Compound & Symmetry & System & Functional & Average volume per atom [Å^3/atom] & lab value \\
\hline
TiSiC2 & P3m1 & (0001) in-plane biaxial strain of +1.2% & PET-OMAD-S (machine-learned potential) & 11.7 & - \\
hexagonal GeSb4Te7 & P-3m1 & (0001) in-plane biaxial strain of +1% & rVV10 & 33.4 & - \\
SnO2 & P6222 & - & DFT (PBEsol) & 22.6 & SnO2 (P42/mnm): volume = 11.92 Å³/atom (diffraction) \\
PdPtSe4 & P21/c & +0.8% [001] uniaxial strain & DFT (PBEsol) & 21.8 & - \\
Sn6SiO8 & P63mc & (0001) in-plane biaxial strain of -1.6% & DFT (PBEsol) & 17.5 & unstrained Sn6SiO8 (P63mc): volume = 18.77 Å³/atom (diffraction) \\
Ag2CoRu & Fm-3m & - & SevenNet-l3i5 (machine-learned potential) & 15.4 & - \\
ordered InP0.25As0.75 & P-4m2 & - & AM05 & 27.7 & - \\
ordered W0.5Mo0.5Ge0.5Si1.5 & Amm2 & - & PET-OMAD-S (machine-learned potential) & 13.7 & - \\
CuNaSe & P4/nmm & - & DFT (r2SCAN) & 18.8 & volume = 19.11 Å³/atom (diffraction) \\
ordered NbS0.5SeTe0.5 & P3m1 & (0001) in-plane biaxial strain of -0.5% & PBE+D3(BJ) & 21.4 & - \\
BiSbTe3 & R3m & +1.5% [1-100] uniaxial strain & PBE+D3 & 33.4 & - \\
GaAgOS & R3m & - & MACE-MPA-0 (machine-learned potential) & 14.8 & - \\
Hf2NP & R-3m & - & RPBE & 15.0 & - \\
Co4NiSn10 & I4/mmm & - & SevenNet-l3i5 (machine-learned potential) & 20.5 & - \\
AlInCdO4 & R3m & +1% [0001] uniaxial strain & PET-OMAD-S (machine-learned potential) & 12.3 & - \\
ordered In0.5Ga0.5P0.5Sb0.5 & P3m1 & (0001) in-plane biaxial strain of -2% & DFT (PBEsol) & 26.2 & - \\